{"compound": "Heusler VMn2Al", "space_group": "Fm-3m", "method": "MACE-MPA-0 (machine-learned potential)", "remark": "without LO-TO splitting", "highest phonon wavenumber at q = 0 (without LO–TO splitting) [cm-1]": 337}
{"compound": "SnAl₃", "space_group": "C2/m", "method": "PBEsol", "remark": "without LO-TO splitting", "highest phonon wavenumber at q = 0 (without LO–TO splitting) [cm-1]": 308}
{"compound": "CuPt-ordered GaP₀.₅As₀.₅", "system": "at the lattice parameters of Al₂PAs", "method": "GFN1-xTB (tight binding)", "remark": "without LO-TO splitting", "highest phonon wavenumber at q = 0 (without LO–TO splitting) [cm-1]": 347}
{"compound": "BaLiAs", "space_group": "P6̄m2", "system": "under biaxial strain of -2.4% in the (0001) plane", "method": "r2SCAN", "remark": "without LO-TO splitting", "highest phonon wavenumber at q = 0 (without LO–TO splitting) [cm-1]": 360}
{"compound": "NiPt₂Co₂Fe₅", "space_group": "P4/mmm", "method": "SevenNet-l3i5 (machine-learned potential)", "remark": "doubtful: it relaxed to a cell whose proportions differ from the given one's by over 8%; without LO-TO splitting", "highest phonon wavenumber at q = 0 (without LO–TO splitting) [cm-1]": 362}
{"compound": "Zn₃As₂", "space_group": "P4₂/nmc", "method": "PET-OMat-S (machine-learned potential)", "remark": "without LO-TO splitting", "highest phonon wavenumber at q = 0 (without LO–TO splitting) [cm-1]": 237, "expt.": "Zn3As2 (P42/nmc): highest zone-centre phonon 254.5 cm⁻¹ (nanostructure, film, 12 K, micro-Raman)"}
{"compound": "Mo₄CP₂", "space_group": "P6̄2m", "method": "SevenNet-l3i5 (machine-learned potential)", "remark": "without LO-TO splitting", "highest phonon wavenumber at q = 0 (without LO–TO splitting) [cm-1]": 523}
{"compound": "tetradymite-type Sb2SeTe2", "space_group": "R-3m", "method": "rev-vdW-DF2", "remark": "without LO-TO splitting", "highest phonon wavenumber at q = 0 (without LO–TO splitting) [cm-1]": 173, "expt.": "highest zone-centre phonon 168 cm⁻¹ (rhombohedral tetradymite-type, 300 K, polarised micro-Raman)"}
{"compound": "ordered Sn₀.₂₅Si₀.₇₅", "space_group": "R3m", "system": "under uniaxial strain of +1% in the [112̄0] direction", "method": "PET-OMAD-S (machine-learned potential)", "remark": "without LO-TO splitting", "highest phonon wavenumber at q = 0 (without LO–TO splitting) [cm-1]": 452}
{"compound": "Ta5Mo3", "space_group": "R32", "method": "EAM (force field)", "remark": "without LO-TO splitting", "highest phonon wavenumber at q = 0 (without LO–TO splitting) [cm-1]": 280}
{"compound": "ordered Ga₀.₅Al₀.₅N", "space_group": "P3m1", "system": "under biaxial strain of +2% in the (112̄0) plane", "method": "PBEsol", "remark": "without LO-TO splitting", "highest phonon wavenumber at q = 0 (without LO–TO splitting) [cm-1]": 669}
{"compound": "ordered SnS₀.₅Se₀.₅", "system": "free-standing 2D crystal", "method": "PBEsol", "remark": "without LO-TO splitting", "highest phonon wavenumber at q = 0 (without LO–TO splitting) [cm-1]": 271}
{"compound": "zinc-blende HgTe", "method": "PBE", "remark": "without LO-TO splitting", "highest phonon wavenumber at q = 0 (without LO–TO splitting) [cm-1]": 98, "expt.": "HgTe (zinc blende, F-43m): highest zone-centre phonon 116 cm⁻¹ (film, 1.5 K, resonant Raman scattering)"}
{"compound": "α-cristobalite SiO₂", "method": "PET-OMat-S (machine-learned potential)", "remark": "without LO-TO splitting", "highest phonon wavenumber at q = 0 (without LO–TO splitting) [cm-1]": 1176, "expt.": "highest zone-centre phonon 1196 cm⁻¹ (powder, infrared spectroscopy)"}
{"compound": "MgGeN₂", "space_group": "R3̄m", "method": "PBEsol", "remark": "without LO-TO splitting", "highest phonon wavenumber at q = 0 (without LO–TO splitting) [cm-1]": 670}
{"compound": "TiPbO₃", "space_group": "P4mm", "method": "LDA", "remark": "without LO-TO splitting", "highest phonon wavenumber at q = 0 (without LO–TO splitting) [cm-1]": 614, "expt.": "highest zone-centre phonon 794 cm⁻¹ (tetragonal, single crystal, A1(LO3) mode, Raman)"}
{"compound": "4H-SiC", "system": "under biaxial strain of -3% in the (0001) plane", "method": "PBE", "remark": "without LO-TO splitting", "highest phonon wavenumber at q = 0 (without LO–TO splitting) [cm-1]": 927, "expt.": "unstrained SiC (3-layer polytype, F-43m): highest zone-centre phonon 795 cm⁻¹ (Raman)"}
{"compound": "anatase-type SnO₂", "method": "PBE", "remark": "without LO-TO splitting", "highest phonon wavenumber at q = 0 (without LO–TO splitting) [cm-1]": 698, "expt.": "SnO2 (rutile, P42/mnm): highest zone-centre phonon 777 cm⁻¹ (single crystal, B2g mode)"}
{"compound": "zinc-blende CdS", "method": "PBEsol", "remark": "without LO-TO splitting", "highest phonon wavenumber at q = 0 (without LO–TO splitting) [cm-1]": 233, "expt.": "CdS (F-43m): highest zone-centre phonon 246 cm⁻¹ (film, 4.1 nm, 100 K, in situ resonant Raman)"}
{"compound": "B8N7P", "space_group": "Pm", "method": "PET-MAD-S 1.6 (machine-learned potential)", "remark": "without LO-TO splitting", "highest phonon wavenumber at q = 0 (without LO–TO splitting) [cm-1]": 1194}
{"compound": "NaP", "space_group": "P4/mmm", "method": "MACE-MPA-0 (machine-learned potential)", "remark": "without LO-TO splitting", "highest phonon wavenumber at q = 0 (without LO–TO splitting) [cm-1]": 198}
{"compound": "AlAg", "space_group": "P2₁3", "method": "PBE", "remark": "without LO-TO splitting", "highest phonon wavenumber at q = 0 (without LO–TO splitting) [cm-1]": 262}
{"compound": "marcasite-type FeP₂", "system": "+4.5% (001) biaxial strain, out-of-plane dimension fixed", "method": "PBEsol", "remark": "without LO-TO splitting", "highest phonon wavenumber at q = 0 (without LO–TO splitting) [cm-1]": 425}
{"compound": "InScLa₂O₆", "space_group": "Fm3̄m", "method": "MACE-MPA-0 (machine-learned potential)", "remark": "without LO-TO splitting", "highest phonon wavenumber at q = 0 (without LO–TO splitting) [cm-1]": 779}
{"compound": "WMoS2Te2", "space_group": "P-6m2", "method": "PET-OMAD-S+D3(BJ) (machine-learned potential)", "remark": "without LO-TO splitting", "highest phonon wavenumber at q = 0 (without LO–TO splitting) [cm-1]": 426}
{"compound": "Zr₄NbN₅", "space_group": "Immm", "method": "SevenNet-0 (machine-learned potential)", "remark": "without LO-TO splitting", "highest phonon wavenumber at q = 0 (without LO–TO splitting) [cm-1]": 446}
{"compound": "Cu2ZnSnSe4", "space_group": "I-42m", "method": "PET-MAD-S 1.6 (machine-learned potential)", "remark": "without LO-TO splitting", "highest phonon wavenumber at q = 0 (without LO–TO splitting) [cm-1]": 216, "expt.": "Cu2ZnSnSe4 (I-4): highest zone-centre phonon 236 cm⁻¹ (powder, Raman)"}
{"compound": "Al₈Co₄Ti", "space_group": "I4/mmm", "method": "SevenNet-0 (machine-learned potential)", "remark": "without LO-TO splitting", "highest phonon wavenumber at q = 0 (without LO–TO splitting) [cm-1]": 400}
{"compound": "zinc-blende Si₀.₅Ge₀.₅", "space_group": "F4̄3m", "system": "under biaxial strain of +2.4% in the (110) plane", "method": "PBEsol", "remark": "without LO-TO splitting", "highest phonon wavenumber at q = 0 (without LO–TO splitting) [cm-1]": 397, "expt.": "Si0.5Ge0.5 (diamond-type random alloy, Fd-3m): highest zone-centre phonon 490 cm⁻¹ (film, 300 K, Raman scattering)"}
{"compound": "HfTi3O8", "space_group": "P-42m", "method": "PBEsol", "remark": "without LO-TO splitting", "highest phonon wavenumber at q = 0 (without LO–TO splitting) [cm-1]": 777}
{"compound": "A-type Lu₂O₃", "system": "at the lattice parameters of Y₂O₃", "method": "PBEsol", "remark": "without LO-TO splitting", "highest phonon wavenumber at q = 0 (without LO–TO splitting) [cm-1]": 479, "expt.": "unstrained Lu2O3 (Ia-3): highest zone-centre phonon 612 cm⁻¹ (Raman)"}
{"compound": "NiSc2SnO6", "space_group": "P-6m2", "method": "CHGNet 0.3.0 (machine-learned potential)", "remark": "without LO-TO splitting", "highest phonon wavenumber at q = 0 (without LO–TO splitting) [cm-1]": 658}